First-principles data

GGA-PBEsol predicts that Hf₂Sn₂PtS₁₀ in P3̄m1 (remark: doubtful: it includes the strain energy of another functional's geometry) has an enthalpy of formation of -0.92 eV/atom.
GAM predicts that Cd₄Hg₃S₆Se in R3m (at 2 GPa) has an atomic volume of 26.9 Å3/atom.
r2SCAN+D3(BJ) gives Zr₆Ta₃IrRh₂ in Cmmm an atomic volume of 18.7 Å3/atom.
r²SCAN predicts that LaYCN₂O₂ in P3m1 (at 20 GPa) has a calculated band gap of 4.32 eV.
GGA-PBEsol predicts that In₂SSe₂ in Cm has a GH of 12.57 GPa, a Hill Young's modulus EH of 32.22 GPa, an isotropic Poisson ratio (VRH) of 0.281, a longitudinal sound speed in the polycrystalline material of 2.854 km s⁻¹, a transverse acoustic velocity vT in polycrystalline form of 1.575 km s⁻¹ and a Debye temperature (elastic) of 173.1 K.
HSE06+D3(BJ) predicts that TeOF₂ in Pca2₁ has a lowest optical phonon frequency at Γ (imaginary shown as negative) of 28.79 cm-1.
r²SCAN predicts that SrCd₂F₆ in P3̄1m has an atomic volume of 16.6 Å3/atom.
MS1 predicts that NbPdCu₄ in F4̄3m has a calculated band gap of 0.00 eV.
SevenNet-l3i5 (machine-learned potential) gives Na₂MoO₂Se₂ in C2/c (remark: doubtful: it relaxed to a cell whose proportions differ from the given one's by over 8%) a bulk modulus B of 21 GPa.
PET-OMat-S (machine-learned potential) predicts that CdZn₃Se₂Te₂ in R3m has an atomic volume of 28.2 Å3/atom.
GGA-PBEsol gives GePb₂Si₂C₄Sn in P1 (under uniaxial strain of +0.5% in the [001] direction) an atomic volume of 16.1 Å3/atom.
GGA-PBEsol gives YRu2GaSi in I4mm an elastic stiffness coefficient c33 of 183.3 GPa, an elastic stiffness coefficient c44 of 38.02 GPa, a Drude plasma energy ħω_p averaged over directions of 2.687 eV, a basal-plane Drude plasma energy ħω_p of 3.143 eV, a c-axis unscreened plasma energy of 1.380 eV and a direction-averaged ρλ of 24.36 10⁻¹⁶ Ω m².
PBEsol+D3 predicts that CaMgSi in F4̄3m has a bulk modulus B of 48 GPa.
BEEF-vdW predicts that Ti₃Pt₅ in P4/mmm has an enthalpy of formation of -0.86 eV/atom.
r²SCAN predicts that SrW2O6 in C2/m (-1.5% biaxial strain in the (001) plane) has a strain energy of 5.988 meV/atom and a mean in-plane normal stress in the tension-positive convention of -4.615 GPa.
GGA-PBEsol predicts that Li₂LaAgI₆ in P3̄m1 has an atomic volume of 50.6 Å3/atom.
GGA-PBEsol gives SC16 GaAs in Pa-3 (+1.5% biaxial strain in the (111) plane) a strain energy of 3.944 meV/atom and a mean in-plane normal stress in the tension-positive convention of 2.017 GPa.
optPBE-vdW predicts that SnSi₄Ge₂C in Cm (under biaxial strain of -4.5% in the (001) plane) (remark: doubtful) has a lowest optical phonon frequency at Γ (imaginary shown as negative) of 53.52 cm-1.
SCAN+rVV10 gives AsOCl in P4/nmm a calculated band gap of 1.98 eV.
HSE06+D3 predicts that Pb2CdI6 in P-31m has an atomic volume of 42.2 Å3/atom.
TPSS predicts that In₄NP₂As in Pm (remark: doubtful: it includes the strain energy of another functional's geometry) has an enthalpy of formation of -0.03 eV/atom.
GGA-PBEsol predicts that L12 FePd₃ in Pm3̄m (at 7.5 GPa) has a calculated band gap of 0.00 eV. When FePd3 (Pm-3m) at ambient pressure is measured, the band gap is 0 eV (a metal, no gap).
HSE gives GaAl3N4 in P-4m2 (+2% biaxial strain in the (100) plane) a calculated band gap of 4.29 eV. Experimentally, Al0.75Ga0.25N (alloy, wurtzite, P63mc) has a band gap of 5.25 eV (film, 300 K, deep-UV photoluminescence).
rigid-ion Morse (force field) gives Sr₂TiGeO₆ in Fm3̄m a bulk modulus B of 184 GPa.
r²SCAN gives RhIr in P-3m1 a phonon-induced electrical resistivity parallel to the basal plane at 300 K of 11.96 μΩ·cm, a phonon contribution to the c-axis resistivity at 300 K of 7.967 μΩ·cm, an electron-phonon coupling strength λ of 0.602 and an average distance an electron travels between collisions at 300 K of 4.319 nm.
MACE-MPA-0 (machine-learned potential) predicts that Sr₂AgCuO₄ in C2/m (remark: doubtful: the cell is unstable against strain in DFT) has a GH of 30.31 GPa, a Hill Young's modulus EH of 80.95 GPa, an isotropic Poisson ratio (VRH) of 0.335, a longitudinal sound speed in the polycrystalline material of 4.690 km s⁻¹, a transverse acoustic velocity vT in polycrystalline form of 2.335 km s⁻¹ and a Debye temperature (elastic) of 314.0 K.
PET-OMat-S (machine-learned potential) gives Ca2DyS3 in P-3m1 a GH of 44.25 GPa, a Hill Young's modulus EH of 109.2 GPa, an elastic stiffness coefficient c11 of 124.0 GPa, an elastic stiffness coefficient c12 of 35.05 GPa, an elastic stiffness coefficient c13 of 45.50 GPa and an elastic stiffness coefficient c33 of 115.0 GPa.
LDA predicts that YRh₂NiB in P4/mmm has a N(E) within ~0.2 eV of EF of 0.066 states/eV per atom.
r²SCAN predicts that K₂MgZnSTe₂ in Cm has a static relative permittivity of 9.1.
GGA-PBEsol predicts that HfZrTiN₂ in R3m has a bulk modulus B of 210 GPa.
Stillinger-Weber (force field) gives Cd₄S₂SeTe in R3m (under uniaxial strain of +1.5% in the [11̄00] direction) (remark: without LO-TO splitting) a highest phonon wavenumber at q = 0 (without LO–TO splitting) of 360 cm-1.
optB88-vdW gives SrScPt₂Ga₂ in P3̄m1 an enthalpy of formation of -1.01 eV/atom.